crystal  space group  theory  result  expt.
boron orthophosphate  C2221  DFT-HSE06  V/N 10.5 Å³/atom  BPO4 (P3121): volume 9.48 Å³/atom (diffraction)
GdRhBiH2  P63/mmc  DFT-r2SCAN  crystallographic density D_x 10.23 g cm⁻³; decomposition energy (negative if stable) 66 meV atom⁻¹; crystal binding energy relative to isolated atoms 3.85 eV per atom; density of states at the Fermi energy 0.22 per eV per atom  -
CaAl2P2  R-3m  DFT-HSE06  calculated min. direct gap 2.38 eV; crystallographic density D_x 2.43 g cm⁻³; decomposition energy (negative if stable) 22 meV atom⁻¹  -
lead manganite  P63/mmc  DFT-PBE  crystallographic density D_x 8.42 g cm⁻³; decomposition energy (negative if stable) 11 meV atom⁻¹; crystal binding energy relative to isolated atoms 4.68 eV per atom  -
MgMn6Zn2Sn4  Amm2  DFT-r2SCAN  formation energy per atom -0.03 eV per atom  -
DyPd2Si  Pnma  DFT-r2SCAN  energy liberated on incorporation of O2 10.79 eV per molecule; relative mass taken up as O2 in the first step 1.0 %  -
HgAl2Te4  Cmce  r²SCAN+rVV10  net magnetic moment μ 0.00 μB/atom  -
orthorhombic silver aluminum oxide  -  r²SCAN+rVV10  V/N 12.6 Å³/atom  volume 12.73 Å³/atom (diffraction)
CaCdSn  Pnma  r²SCAN+rVV10  shear modulus G 28 GPa; Young's modulus of elasticity 71 GPa  -
Sr2ScReO6  I4/m  DFT-HSE06  calculated VBM–CBM gap 0.27 eV  -
CsFe2F7  P4/mmm  DFT-PBE  formation energy per atom -2.35 eV per atom  -
EuBrCl  Pnma  r²SCAN+U, with Eu²⁺ and U = 5 eV  position of the lowest unoccupied 4f level (r2SCAN+U) 11.5 eV; r2SCAN+U energy of the highest occupied 4f state 1.1 eV  -